Simulation summary

tetragonal ZrOS (space group P4/nmm), (100) surface, 9.0 Å film | PBEsol0 | computed band gap E_g: 3.1 eV
wurtzite MgO (space group P63mc) | rev-vdW-DF2 | computed band gap E_g: 3.5 eV; vs measured: MgO (Fm-3m): band gap 7.8 eV
SnGeSe2 (space group Pmc21), sheet, 2 ML | DFT (LDA) | computed band gap E_g: 0.7 eV
diamond cubic Si (111) (space group Fd-3m), 15.7 Å thick hydrogen-passivated film | HSE06@PBE | computed band gap E_g: 1.5 eV; vs measured: bulk Si (cubic, Fd-3m): band gap 1.12 eV (298 K)
B3NP2 (100) (space group Imm2), 7.5 Å thick film | DFT-HSE06 | computed band gap E_g: 1.8 eV
HfSnO4 (space group Cmmm), (100) surface, 10.1 Å film | DFT-r2SCAN | computed band gap E_g: 1.7 eV
CsBrF (110) (space group I4/mmm), 6.1 Å thick film | HSE06@PBE | computed band gap E_g: 4.0 eV
Hf2ZrSiO8 (space group I-4) | PBE0 | computed band gap E_g: 6.7 eV
half-Heusler LiZnAs (space group F-43m) | HSE06@PBE | computed band gap E_g: 1.3 eV; vs measured: band gap 1.5 eV (direct)
SiGeC2 (space group Cm) | HSE06@PBE | computed band gap E_g: 3.3 eV
clinocervantite (SbO2), (100) surface plane, 8.7 Å thick film | DFT-HSE06 | computed band gap E_g: 0.0 eV; vs measured: bulk SbO2 (Pna21): band gap 3.26 eV (powder, UV-vis absorption at room temperature)
CsRbSnF6 (11-20) (space group P3m1), 9.3 Å thick film | DFT-HSE06 | computed band gap E_g: 7.3 eV
NaBiTi2O6 (space group C2/m) | DFT-PBE | computed band gap E_g: 2.8 eV; vs measured: Bi0.5Na0.5TiO3 (rhombohedral perovskite, R3c): band gap 3.3 eV
Sb2STe2 (space group R3m), sheet, 1-layer slab | DFT-HSE06 | computed band gap E_g: 1.2 eV
Sr2NiMoO6 (space group I4/m), (100) surface, 8.4 Å film | DFT-PBE (remark: not the ground state) | computed band gap E_g: 0.0 eV; vs measured: Sr2NiMoO6 (I4/m): band gap 2.1 eV (nanostructure, optical absorption)
Bi4Sb2Te9 (space group C2/m), sheet, 1-layer slab | DFT-HSE06 | computed band gap E_g: 1.1 eV
MgZn2O3 (space group Imm2), (010) surface, 19.4 Å film | DFT (LDA) | computed band gap E_g: 1.5 eV; vs measured: MgZn2O3 (alloy, P63mc): band gap 3.99 eV (film, optical transmission)
3C-GaP | PBE0@PBE | computed band gap E_g: 2.9 eV; vs measured: band gap 2.24 eV (300 K)
zinc-blende AlP | r2SCAN+rVV10 | computed band gap E_g: 1.9 eV; vs measured: band gap 2.45 eV (300 K, indirect)
ZrPtSe4, sheet | GLLB-SC | computed band gap E_g: 1.4 eV
Ag2PdSn (space group Pmmn) | DFT-PBE | computed band gap E_g: 0.0 eV
β-MoB (001), 4.6 Å thick film | PW91 | computed band gap E_g: 0.0 eV; vs measured: bulk MoB (β, Cmcm): band gap 0 eV (metallic, no gap)
willemite-II Si3N4 | DFT-PBEsol | computed band gap E_g: 4.0 eV; vs measured: Si3N4 (amorphous): band gap 5.0 eV (approximate value)
Janus SnSSe (space group P3m1), sheet, 4 ML | PBE+D3(BJ) | computed band gap E_g: 0.4 eV; vs measured: SnSSe (alloy, P-3m1): band gap 1.59 eV (nanostructure, diffuse reflectance)
CoFe (001) (space group Imma), 7.9 Å thick film | DFT (LDA) | computed band gap E_g: 0.0 eV; vs measured: bulk CoFe (phase not stated): band gap 0 eV (metallic, no gap)
Ga4AlP5 (space group R3m) | HSE03 | computed band gap E_g: 2.1 eV
GaAl2As3 (010) (space group Imm2), 6.0 Å thick film | HSE06@PBE | computed band gap E_g: 0.9 eV
GeSi3H, sheet, with Br for the outermost H | DFT-PBEsol | computed band gap E_g: 0.4 eV
InSbSeTe2, sheet | DFT-HSE06 | computed band gap E_g: 1.0 eV
MnSeO3 (space group Pnma) | DFT-r2SCAN (remark: not the ground state) | computed band gap E_g: 2.3 eV
CoZnAsBr (11-20) (space group R3m), 5.3 Å thick film | RPBE | computed band gap E_g: 0.0 eV
CdMgCl4 (space group C2/m), sheet, 5 ML | PBE0 | computed band gap E_g: 6.1 eV